Simulation summary

At the M06-HF level, AlIn₂N₃ in P3m1, No. 156 (-2% biaxial strain in the (0001) plane) shows a computed bandgap energy of 7.56 eV.

At the HSE06 level, NbScLaNaO₆ in R3, No. 146 shows a computed bandgap energy of 5.58 eV.

According to HSE06, CdPb₃S₂Se₂ in R3̄m, No. 166 has a computed bandgap energy of 0.99 eV.

According to HSEsol, WZr₄ in I4/m, No. 87 (on the lattice of Ti4W) has a computed bandgap energy of 0.00 eV.

According to N12, ZnIrBa₂N in P4/mmm, No. 123 has a computed bandgap energy of 0.00 eV.

According to LDA, PtCl₂Br₂ in P2/m, No. 10 has a computed bandgap energy of 0.39 eV.

At the LDA level, PbTiO3 in P21/m shows a computed bandgap energy of 2.91 eV.

According to r²SCAN0, HgBa₂O₃ in R3̄m, No. 166 has a computed bandgap energy of 4.39 eV.

According to evGW@r²SCAN, InB₂AlN₄ in I4̄, No. 82 has a computed bandgap energy of 4.48 eV.

According to r²SCAN, WSnCu₆Se₄S₄ in Imm2, No. 44 (+2.4% biaxial strain in the (010) plane, other dimensions held) has a computed bandgap energy of 0.42 eV.

At the HSE06 level, rocksalt lithium fluoride (-1.6% biaxial strain in the (110) plane) shows a computed bandgap energy of 11.63 eV. In experiments on unstrained LiF (Fm-3m), the band gap is 13.7 eV (single crystal, direct).

At the PBEsol level, Ti4SiGe3 in Cm shows a computed bandgap energy of 0.00 eV.

At the DD-r²SCANH level, Bi₂Sb₂SSeTe₄ in Cm, No. 8 (+2% uniaxial strain along [001]) shows a computed bandgap energy of 0.62 eV.

According to GW (G0W0@r²SCAN), AgZnInSe3 in Cm has a computed bandgap energy of 0.85 eV.

According to HSE06, InCo₂Y₂ in Immm, No. 71 (on the lattice of Y2Ir2In) has a computed bandgap energy of 0.00 eV.

At the HSE06+D3 level, HgSbO₂I in P2₁/m, No. 11 shows a computed bandgap energy of 2.59 eV.

According to optB88-vdW, ZnAgMg₆ in I4/mmm, No. 139 has a computed bandgap energy of 0.00 eV.

At the WC level, TiSiC₂ in P4̄m2, No. 115 (at 3 GPa) shows a computed bandgap energy of 0.36 eV.

According to LDA (VWN), hafnium(IV) sulfide in Fd3̄m, No. 227 has a computed bandgap energy of 0.39 eV. Experiment gives HfS2 (CdI2-type layered hexagonal, P-3m1) a band gap of 2.01 eV (single crystal, 300 K, optical absorption).

According to HSEsol+SOC, Cs₃TeO₄F in P4̄3m, No. 215 (+3% biaxial strain in the (111) plane) has a computed bandgap energy of 4.92 eV.

According to DSH+SOC, LiLaPbSeTe₂ in Cmcm, No. 63 has a computed bandgap energy of 1.56 eV.

According to PBEsol, Al₅Cu₄Rh in P4/m, No. 83 has a computed bandgap energy of 0.00 eV.

According to HSE06, zincblende gallium(III) antimonide in F4̄3m, No. 216 (+1.5% biaxial strain in the (110) plane) has a computed bandgap energy of 0.50 eV. Experimentally, unstrained GaSb (sphalerite, F-43m) has a band gap of 0.72 eV.

According to LDA, SnCo₂Sc in Fm3̄m, No. 225 has a computed bandgap energy of 0.00 eV.